Simulation summary

Compound; Space group; System; Method; Remark; Result; expt.
anti-NiAs-type NbN; -; +3% uniaxial strain along [11-20]; HSE06 hybrid DFT; -; calculated E_g 0.00 eV; unstrained NbN (δ, cubic, Fm-3m): band gap 0 eV (a metal, no gap)
CH7N7O4; Pc; -; DFT-LDA; doubtful; direction-averaged hole mass m_h (harmonic mean) 4.371 m0; -
VMoCl6; R-3; -; DFT (PBEsol); -; "density of electronic states g(E) within roughly 0.2 eV on either side of the Fermi level 0.615 states/eV per atom; spin polarization near the Fermi level 99.90 %; maximum site-projected spin moment 2.066 μB"; -
Al3Cr4Nb; P4/mmm; -; rVV10; without LO-TO splitting; highest optical phonon frequency at Γ 326 1/cm; -
CuO; Cmce; +0.75% shear strain between [010] and [100]; rev-vdW-DF2; -; "density of electronic states g(E) within roughly 0.2 eV on either side of the Fermi level 0.765 states/eV per atom; E(ε) − E(0) 0.141 meV atom⁻¹; tangential stress 0.131 GPa"; -
InSc6YN8; C2/m; +2% biaxial strain in the (001) plane; DFT (PBEsol); -; electron band mass 0.26 m0; -
Sn3Hf2S4Se6; P3m1; -1.5% biaxial strain in the (0001) plane; r2SCAN+D3(BJ); -; cell volume per atom 24.1 Å³ per atom; -
In8Zn; I4/mmm; -; SevenNet-l3i5 (machine-learned potential); -; cell volume per atom 26.6 Å³ per atom; -
Zn3Pt12Cr; P4/mmm; -0.5% biaxial strain in the (001) plane; r2SCAN meta-GGA; -; "density of electronic states g(E) within roughly 0.4 eV on either side of the Fermi level 0.791 states/eV per atom; spin polarization near the Fermi level 13.22 %; maximum site-projected spin moment 3.010 μB; E(ε) − E(0) 0.640 meV atom⁻¹; average in-plane stress (tensile positive) -1.462 GPa"; -
NiCo2Ti3Si3; P3m1; on the lattice of Hf3Co2NiSi3; r2SCAN meta-GGA; -; "mean nearest-neighbour distance 2.435 angstrom; Ti-site bond distance averaged over the first neighbor shell 2.723 angstrom"; -
Hf6NO; R-3; -; HSE06 hybrid DFT; -; calculated E_g 0.00 eV; -
YNaO2; R-3m; -; HSE06 hybrid DFT; -; "density ρ 4.330 g cm⁻³; mean nearest-neighbour distance 2.342 angstrom; cell parameter a 3.397 angstrom; lattice parameter c 16.57 angstrom; ⟨d_NN⟩ (Y site, 6-fold coordination) 2.280 angstrom"; a = 3.405, c = 16.601 Å (powder XRD)
Al2In2BP5; Cm; -; r2SCAN+D4; -; calculated min. direct gap 0.996 eV; -
SrNa2Se2; P-3m1; +1% biaxial strain in the (11-20) plane; r2SCAN meta-GGA; -; cell volume per atom 28.0 Å³ per atom; -
SrSbAsO6; P312; -; r2SCAN meta-GGA; -; electron band mass 0.43 m0; -
SrB2O3F2; P31m; -; DFT-LDA; -; E_form -3.43 eV per atom; -
BiBaPO6; P312; -; HSE06 hybrid DFT; -; E_form -1.84 eV per atom; -
Pt3SnTe8; C2/m; -; r2SCAN+rVV10; -; density of electronic states g(E) within roughly 0.4 eV on either side of the Fermi level 0.339 states/eV per atom; -
ZnFe4Ti; F-43m; +1.6% biaxial strain in the (110) plane, other dimensions held; r2SCAN meta-GGA; doubtful; calculated E_g 0.00 eV; -
BeMgSi2As4; I-4; -2% biaxial strain in the (001) plane; r2SCAN meta-GGA; -; calculated min. direct gap 1.490 eV; -
SnRhTiLi; F-43m; -; DFT (PBEsol); -; "VRH shear modulus G 67.57 GPa; isotropic Young's modulus in the Voigt–Reuss–Hill (VRH) scheme 174.9 GPa; c11 198.4 GPa; c12 113.3 GPa; c44 92.11 GPa"; -
MgSiO3 post-perovskite; -; -; DFT (PBEsol); -; electron band mass 0.38 m0; -
RhTa; Pmma; -; DFT-LDA; doubtful: it includes the strain energy of another functional's geometry; E_form -0.46 eV per atom; -
Cu2CaO3; Pmmn; -1% biaxial strain in the (001) plane; DFT (PBEsol); -; cell volume per atom 12.0 Å³ per atom; -
full-Heusler AlFe2V; -; +0.5% biaxial strain in the (001) plane; r2SCAN meta-GGA; -; minimum optical phonon frequency ω_min at the Γ point (imaginary modes negative) 250.6 1/cm; -
Al3InS4F4; P3m1; -; HSEsol; -; "calculated min. direct gap 4.647 eV; direction-averaged hole mass m_h (harmonic mean) 2.180 m0"; -
PtRhMo2; Cmmm; -; r2SCAN meta-GGA; -; "density of electronic states g(E) within roughly 0.2 eV on either side of the Fermi level 0.677 states/eV per atom; average v_F 4.926 10⁵ m/s"; -
Al2LuLaO6; P4/mmm; -; SevenNet-0 (machine-learned potential); -; "c44 108.6 GPa; Poisson's ratio (Voigt–Reuss–Hill average) 0.268; longitudinal wave velocity of the polycrystalline aggregate 6.837 km s⁻¹; speed of sound (shear waves, polycrystal) 3.850 km s⁻¹; Debye temperature Θ_D from the average sound velocity 582.4 K"; -
AlGa7Te2Se6; P3m1; -; MN12-SX; -; calculated min. direct gap 1.665 eV; -
Cr2SSe2; R-3m; -; rev-vdW-DF2; -; cell volume per atom 18.8 Å³ per atom; -
Ge2N2O; Cmc21; -0.75% uniaxial strain along [100]; r2SCAN meta-GGA; -; calculated E_g 3.37 eV; -
Ru3HfC; Pm-3m; -; r2SCAN meta-GGA; -; "cell parameter a 4.059 angstrom; density ρ 12.26 g cm⁻³; mean nearest-neighbour distance 2.198 angstrom; distance from hafnium to the closest atom in its first coordination shell 2.870 angstrom; maximum first-shell bond length around hafnium 2.870 angstrom"; -